First-principles data

Formula, Space group, System, Method, Remark, Result, lab value
orthorhombic VCrO₄, Cmmm, -3% [001] uniaxial strain, PBEsol, -, calculated band gap 0.00 eV, unstrained VCrO4 (phase II): band gap 2.6 eV
L12 PtFe₃, Pm3̄m, -, PBEsol, "doubtful: the cells may be in different spin or electronic states, so their differences needn't come from the stated change", "resistivity times mean free path, ρλ (mean over directions) 6.229 10⁻¹⁶ Ω m²", -
orthorhombic TiBaO₃, -, -, rigid-ion Morse (force field), doubtful, volume 12.8 Å³ per atom, volume 12.85 Å³/atom (diffraction)
tetragonal SnTiCa₂O₆, P4mm, in the Pb₂TiSnO₆ lattice, HSE06, -, calculated band gap 3.48 eV, -
hexagonal MoSSe, P6̄m2, +1.8% shear deformation between [11̄00] and [112̄0], PW91, -, calculated band gap 0.64 eV, "MoSSe (P3m1): band gap 1.96 eV (film, 1 layer, 13 K, scanning tunnelling spectroscopy)"
cubic SnZrBa₂O₆, Fm3̄m, -, PBEsol, without LO-TO splitting, top optical phonon 772 cm⁻¹, -
orthorhombic SnPbS₂, Pmc2₁, -, PBEsol, doubtful: it includes the strain energy of another functional's geometry, energy relative to the Cm structure -7.36 meV/atom, -
SrPbTi2O6, Imm2, -, r²SCAN, -, energy of formation -3.00 eV per atom, -